PBEsol run on β-Cr₂N (space group P3̄1m) finished: incompressibility = 316 GPa [lab value: bulk modulus = 275 GPa (powder, synchrotron X-ray diffraction in a diamond anvil cell)]
r²SCAN+U run on ScFe₁₅O₂₄ (space group R3̄) finished: incompressibility = 200 GPa
r²SCAN run on NbAgF₆ (space group Fm3̄m) finished: incompressibility = 31 GPa
r²SCAN run on AlCo₇ (space group Im3̄m) finished: incompressibility = 194 GPa
r²SCAN run on Al₄Pd₆Co₄Sc₅Sb (space group I4̄) finished: incompressibility = 132 GPa
r²SCAN+U run on Ni2SiO4 (space group Fd-3m) finished: incompressibility = 224 GPa [lab value: bulk modulus = 213.6 GPa (spinel, 296 K, isothermal, Birch-Murnaghan fit with K' assumed 4, high-pressure X-ray diffraction)]
r²SCAN run on Sc3Ti12MnC16 (space group Im-3m) finished: incompressibility = 239 GPa
r²SCAN run on Y₂O₃ (space group I4̄2d) finished: incompressibility = 130 GPa [lab value: Y2O3 (Ia-3): bulk modulus = 145 GPa]
r²SCAN run on Mo₃Fe₃CH₂ (space group Fd3̄m) finished: incompressibility = 229 GPa
r²SCAN+rVV10 run on BiBa₂ (space group I4/mmm) finished: incompressibility = 24 GPa
r²SCAN run on Sn₂Ru₄VLu (space group P4/mmm) finished: incompressibility = 204 GPa
r²SCAN run on Al₂Se₃ (space group R3̄c) finished: incompressibility = 83 GPa
r²SCAN run on MoBe₃ZnN₄ (space group R3m) finished: incompressibility = 240 GPa
PBEsol run on CrRuPt4 (space group Pmmm) finished: incompressibility = 278 GPa
r²SCAN run on Sr₂Li₂O₃ (space group I4/mmm) finished: incompressibility = 69 GPa
r²SCAN run on Mg2PdF6 (space group P-31m) finished: incompressibility = 97 GPa
r²SCAN run on ZrSrO₃ (space group Imma) finished: incompressibility = 160 GPa [lab value: ZrSrO3 (Pnma): bulk modulus = 157 GPa (powder, quoted from McKnight et al. and Knight and Bull)]
r²SCAN+rVV10 run on Zr₃Sc₈S₁₃ (space group P1̄) finished: incompressibility = 97 GPa
r²SCAN+U+rVV10 run on V₂O₅ (space group P4/nmm) finished: incompressibility = 63 GPa [lab value: V2O5 (Pmmn): bulk modulus = 50 GPa]
r²SCAN+rVV10 run on CrTeI (space group Pmmn) finished: incompressibility = 25 GPa
r²SCAN+rVV10 run on ZrPS₄Cl (space group P1̄) finished: incompressibility = 17 GPa
r²SCAN run on Mg4VO5 (space group I4/m) finished: incompressibility = 172 GPa
r²SCAN run on Ti₅Si₃C (space group P6₃/mcm) finished: incompressibility = 161 GPa
r²SCAN+rVV10 run on P₂S₇ (space group P1̄) finished: incompressibility = 13 GPa